According to SevenNet-l3i5 (machine-learned potential), rhombohedral Sr<sub>2</sub>Cu<sub>3</sub>Ge (R-3m, no. 166) has a volume of 20 A^3/atom.
As measured, PtTe (P63/mmc) has a volume of 19.93 Å³/atom (diffraction). According to HSE, PtTe (R3m) has a volume of 22 A^3/atom.